Q: What does PBEsol+D3 give for InGa3PSb3 [Amm2] (on the lattice of InGa3PAs3)?
A: The calculated band gap is 0.0 eV.

Task: estimate the HSE06 result for Nb6C2ON3 [Cm].
Answer: calculated band gap 0.0 eV

Q: What does HSE06 give for RbMg3ZnPAs2 [Pmm2]?
A: The calculated band gap is 1.8 eV.

Task: estimate the HSE03 result for HfAu4Zn [Cmmm].
Answer: calculated band gap 0.0 eV

Task: estimate the HSE06 result for Cu3TaS3Te [R3m] (+3.38% shear strain between [0001] and [1-100]).
Answer: calculated band gap 2.4 eV

Q: What does HSE06 give for CaCdZn2S4 [Amm2] (-0.75% uniaxial strain along [100])?
A: The calculated band gap is 2.8 eV.

Q: What does HSE06 give for ZrRhPdAu [Pmmm] (+1.6% uniaxial strain along [010], other dimensions held)?
A: The calculated band gap is 0.0 eV.

Q: What does B3LYP give for ordered Ga0.5Al0.5N [R3m] (+2% biaxial strain in the (0001) plane)?
A: The calculated band gap is 4.3 eV.

Task: estimate the HSE06 result for Si2Ge3C [Imm2] (remark: doubtful).
Answer: calculated band gap 0.3 eV

Task: estimate the SOGGA result for Al2B3P4Sb [R3m].
Answer: calculated band gap 0.2 eV

Task: estimate the r²SCAN result for SnZrSi2O7 [C2].
Answer: calculated band gap 3.5 eV

Q: What does N12 give for CsK2In2I5 [C2/m]?
A: The calculated band gap is 2.5 eV.

Q: What does DD-r²SCANH give for LaAlF6 [Fm-3m]?
A: The calculated band gap is 13.1 eV.

Task: estimate the HSE06 result for FrAu2CuSe2 [C2/m].
Answer: calculated band gap 2.1 eV

Q: What does B3LYP give for KNaMg2Ge4O10F2 [C2/m] (on the lattice of KNaMg2Si4O10F2)?
A: The calculated band gap is 5.8 eV.

Q: What does BEEF-vdW give for Ca2CuO3 (dicalcium cuprate) [Immm]?
A: The calculated band gap is 0.0 eV.
Experiment gives Ca2CuO3 (Immm) a band gap of 1.7 eV (electron spectroscopy).

Q: What does LDA give for Si [C2/m]?
A: The calculated band gap is 0.2 eV.
As measured, Si (phase not stated) has a band gap of 1.17 eV (minimum gap).

Task: estimate the PBEsol+D3(BJ) result for HgCd4SeTe4 [R3m] (+1.5% biaxial strain in the (0001) plane, other dimensions held).
Answer: calculated band gap 0.0 eV

Q: What does HSE06 give for TiSiO4 (titanium orthosilicate) [I-4]?
A: The calculated band gap is 5.9 eV.

Q: What does rSCAN give for B1 cesium fluoride (+1.6% uniaxial strain along [001], other dimensions held)?
A: The calculated band gap is 6.0 eV.
Experimentally, unstrained CsF (Fm-3m) has a band gap of 9.9 eV.

Task: estimate the HSE06 result for TaNbInC [P-6m2].
Answer: calculated band gap 0.0 eV

Q: What does HISS+SOC give for AgCuAl2 [I-4m2]?
A: The calculated band gap is 0.0 eV.

Task: estimate the evGW@r²SCAN result for MgCd2ZnSe4 [Pm] (at 0.5 GPa).
Answer: calculated band gap 2.6 eV

Q: What does mBEEF give for NaCuC2 [P4/mmm] (-0.5% uniaxial strain along [100])?
A: The calculated band gap is 1.4 eV.